Computed values

DFT-LDA run on LaAu (space group Pm-3m) finished: density of states within about 0.2 eV of the Fermi level = 0.908 states/eV per atom, mean Fermi velocity = 5.921 10⁵ m/s
DFT (PBE) run on trigonal CoAg2Al5 (space group P-3m1, #164), +1.6% uniaxial strain along [0001], other dimensions held finished: density of states within about 0.2 eV of the Fermi level = 0.438 states/eV per atom, spin polarisation near the Fermi level = -3.62 %, largest spin moment on one atom = 0.678 μB, energy relative to the unstrained cell = 1.969 meV/atom, uniaxial stress, positive in tension = 2.437 GPa
DFT (PBEsol) run on rhombohedral Ru2CoNiPt4 (space group R-3m, #166) finished: density of states within about 0.2 eV of the Fermi level = 1.456 states/eV per atom, spin polarisation near the Fermi level = -18.52 %, largest spin moment on one atom = 1.716 μB
LDA (VWN) run on TlSe (space group F-43m) finished: density of states within about 0.2 eV of the Fermi level = 0.681 states/eV per atom, mean Fermi velocity = 4.235 10⁵ m/s
revPBE run on MgAu2C2 (space group P-3m1) finished: density of states within about 0.2 eV of the Fermi level = 0.560 states/eV per atom
r2SCAN meta-GGA run on Ge (space group Ia-3) finished: density of states within about 0.2 eV of the Fermi level = 0.134 states/eV per atom
DFT (PBE) run on tetragonal Zn5S2Se2Te (space group I4mm, #107) finished: density of states within about 0.2 eV of the Fermi level = 0.104 states/eV per atom
DFT (PBE) run on trigonal PdCuIn (space group P3m1, #156), on the lattice of AgCuIn finished: density of states within about 0.2 eV of the Fermi level = 0.403 states/eV per atom, mean Fermi velocity = 7.896 10⁵ m/s
PBE+D3(BJ) run on NbWS3Se (space group P3m1), -1.2% biaxial strain in the (0001) plane (remark: doubtful: the average over energy may be far from the value at the Fermi level itself, and can even change the other way) finished: density of states within about 0.2 eV of the Fermi level = 0.443 states/eV per atom
DFT (PBEsol) run on orthorhombic YInZr2N4 (space group Cmmm, #65) finished: density of states within about 0.2 eV of the Fermi level = 0.234 states/eV per atom
DFT (PBEsol) run on Pb2Ge5C (space group P3m1), on the lattice of Sn2Ge5C finished: density of states within about 0.2 eV of the Fermi level = 0.290 states/eV per atom
optB88-vdW run on orthorhombic Ag6GaSb (space group Pmm2, #25), -0.75% uniaxial strain along [100] finished: density of states within about 0.2 eV of the Fermi level = 0.290 states/eV per atom
DFT (PBE) run on tetragonal Mn6SnGeC2 (space group P4/mmm, #123), -4.5% biaxial strain in the (001) plane finished: density of states within about 0.2 eV of the Fermi level = 0.669 states/eV per atom, spin polarisation near the Fermi level = -36.54 %, largest spin moment on one atom = 1.112 μB
DFT (PBE) run on C54 TiSi2, +3% biaxial strain in the (010) plane, other dimensions held finished: density of states within about 0.2 eV of the Fermi level = 0.399 states/eV per atom, energy relative to the unstrained cell = 31.89 meV/atom, mean in-plane stress, positive in tension = 11.07 GPa
DFT (PBE) run on cubic AuCu3 (space group Pm-3m, #221), on the lattice of AuAg3 finished: density of states within about 0.2 eV of the Fermi level = 0.366 states/eV per atom
DFT (PBEsol) run on FeSb2 (space group Pnnm), -1.5% biaxial strain in the (010) plane (remark: doubtful) finished: density of states within about 0.2 eV of the Fermi level = 0.390 states/eV per atom
r2SCAN+rVV10 run on tetragonal TiTaC2 (space group P4/mmm, #123), on the lattice of VTaC2 finished: density of states within about 0.2 eV of the Fermi level = 0.266 states/eV per atom, mean Fermi velocity = 7.464 10⁵ m/s
revPBE run on tetragonal LaMn2Si2 (space group I4/mmm, #139), -3% biaxial strain in the (001) plane finished: density of states within about 0.2 eV of the Fermi level = 0.588 states/eV per atom, spin polarisation near the Fermi level = 10.08 %, largest spin moment on one atom = 1.808 μB [experiment: unstrained LaMn2Si2 (I4/mmm): ordered moment 2.4 μB (for Mn, 2 K, neutron diffraction)]
DFT-LDA run on cubic MgCd2 (space group Fd-3m, #227), on the lattice of MgZn2 finished: density of states within about 0.2 eV of the Fermi level = 0.198 states/eV per atom
rev-vdW-DF2 run on rhombohedral BePbSTe (space group R3m, #160), -1.2% uniaxial strain along [11-20] (remark: doubtful) finished: density of states within about 0.2 eV of the Fermi level = 0.264 states/eV per atom
DFT (PBE) run on MnP-type NiSi (space group Pnma) finished: density of states within about 0.2 eV of the Fermi level = 0.257 states/eV per atom
DFT-LDA run on monoclinic PbSiGe2 (space group P2, #3) finished: density of states within about 0.2 eV of the Fermi level = 0.443 states/eV per atom, mean Fermi velocity = 9.489 10⁵ m/s
DFT (PBEsol) run on cubic HfMg2 (space group Fd-3m, #227) finished: density of states within about 0.2 eV of the Fermi level = 1.610 states/eV per atom
DFT (PBE) run on L10 NiFe (space group P4/mmm), started as P4/mmm finished: density of states within about 0.2 eV of the Fermi level = 0.614 states/eV per atom, mean Fermi velocity = 4.614 10⁵ m/s, spin polarisation near the Fermi level = -28.63 %, largest spin moment on one atom = 2.559 μB [experiment: Fe0.5Ni0.5 (alloy, Fm-3m): ordered moment 2.6 μB (for Fe, neutron diffraction and magnetometry)]
DFT (PBE) run on hexagonal WMoO2S2 (space group P-6m2, #187), +2% biaxial strain in the (0001) plane, other dimensions held finished: density of states within about 0.2 eV of the Fermi level = 0.138 states/eV per atom
TPSS run on κ-Fe3AlC (space group Pm-3m, #221) finished: density of states within about 0.2 eV of the Fermi level = 0.845 states/eV per atom, spin polarisation near the Fermi level = -14.22 %, largest spin moment on one atom = 1.256 μB
PW91 run on monoclinic Hf2ZrTiN4 (space group P2/m, #10) finished: density of states within about 0.2 eV of the Fermi level = 0.358 states/eV per atom
DFT-LDA run on 9R Li, -1% uniaxial strain along [0001] finished: density of states within about 0.2 eV of the Fermi level = 0.501 states/eV per atom, mean Fermi velocity = 7.538 10⁵ m/s
r2SCAN meta-GGA run on rhombohedral TiTa3NbC5 (space group R3m, #160), -1% uniaxial strain along [0001] finished: density of states within about 0.2 eV of the Fermi level = 0.272 states/eV per atom
PBE+D3(BJ) run on As2P5I3 (space group Cm), at 2 GPa (remark: doubtful) finished: density of states within about 0.2 eV of the Fermi level = 0.321 states/eV per atom
r2SCAN meta-GGA run on WMo3 (space group P2/m), +1.5% biaxial strain in the (001) plane finished: density of states within about 0.2 eV of the Fermi level = 0.527 states/eV per atom
PBE+SOC run on VW3 (space group Cmmm), -1% biaxial strain in the (001) plane finished: density of states within about 0.2 eV of the Fermi level = 0.452 states/eV per atom